{"compound": "Sn3CdS4", "space_group": "#99", "method": "r²SCAN", "computed minimum vertical band gap [eV]": 0.354}
{"compound": "ordered Mg0.2Zn0.8S0.6Se0.4", "space_group": "#160", "system": "-0.8% isotropic strain within the (0001) plane", "method": "PBEsol", "atomic volume [Å³/atom]": 20.9}
{"compound": "CrW3P8", "space_group": "#8", "method": "PBE", "ΔEf [eV/atom]": -0.39}
{"compound": "ordered Sn0.375Si0.125Ge0.5", "space_group": "#156", "method": "r²SCAN", "softest optical mode frequency at q = 0 (negative if unstable) [cm-1]": 32.08}
{"compound": "HgZn2SeTe2", "space_group": "#119", "method": "PBEsol", "ΔEf [eV/atom]": -0.36}
{"compound": "TiSiC2", "space_group": "#156", "system": "-2.4% strain applied along the [11-20] axis", "method": "LDA", "me* [mₑ]": 1.00}
{"compound": "zinc-blende ZnS", "space_group": "#216", "experiment": "formation enthalpy = -206.1 kJ/mol, or -1.068 eV/atom", "method": "PBEsol", "ΔEf [eV/atom]": -0.82}
{"compound": "KCuCrN2", "space_group": "P-4m2", "method": "PBE", "magnetic moment per atom [μB/atom]": 0.40}
{"compound": "ordered Co2Si0.5Ge0.5", "space_group": "#187", "method": "MACE-MPA-0 (machine-learned potential)", "ΔEf [eV/atom]": -0.24}
{"compound": "Bi2Cd2AuAg", "space_group": "#160", "system": "+1% isotropic strain within the (0001) plane", "method": "PBE", "strain along the (0001) plane normal [%]": -1.282}
{"compound": "ordered Sc0.5In0.25Al0.25N", "space_group": "#10", "method": "PBE", "static dielectric constant κ": 63.1}
{"compound": "In4PO4I", "space_group": "#12", "system": "constrained to the Bi4PO4I lattice", "method": "r²SCAN", "mean nearest-neighbor separation [Å]": 2.329, "mean first-shell distance ⟨R⟩ for the In site [Å]": 2.173}
{"compound": "ε-iron", "system": "+1.5% equibiaxial strain in (0001), other strain components zero", "method": "PBEsol", "mean density of states in a window of roughly ±0.2 eV centred on EF [states/eV per atom]": 1.247, "average Fermi velocity [10⁵ m/s]": 3.626, "E(ε) − E(0) [meV atom⁻¹]": 10.11, "mean in-plane stress (negative in compression) [GPa]": 10.81}
{"compound": "InOF", "space_group": "Fddd", "method": "r2SCAN+rVV10", "remark": "without LO-TO splitting", "highest Γ-point phonon frequency [cm-1]": 620}
{"compound": "palladium monosilicide", "space_group": "#129", "experiment": "PdSi (MnP type, Pnma): density = 7.693 g/cm³ (X-ray density)", "method": "r²SCAN", "ρ [g/cm^3]": 7.852, "mean nearest-neighbor separation [Å]": 2.449, "cell length a [Å]": 3.375, "cell length c [Å]": 4.993, "average distance from the Pd site to its 6 nearest neighbors [Å]": 2.527}
{"compound": "Zn3Cd3STe5", "space_group": "#8", "system": "-1.5% equibiaxial strain in (001), other strain components zero", "method": "Stillinger-Weber (force field)", "E(ε) − E(0) [meV atom⁻¹]": 5.028, "mean in-plane stress (negative in compression) [GPa]": -1.873}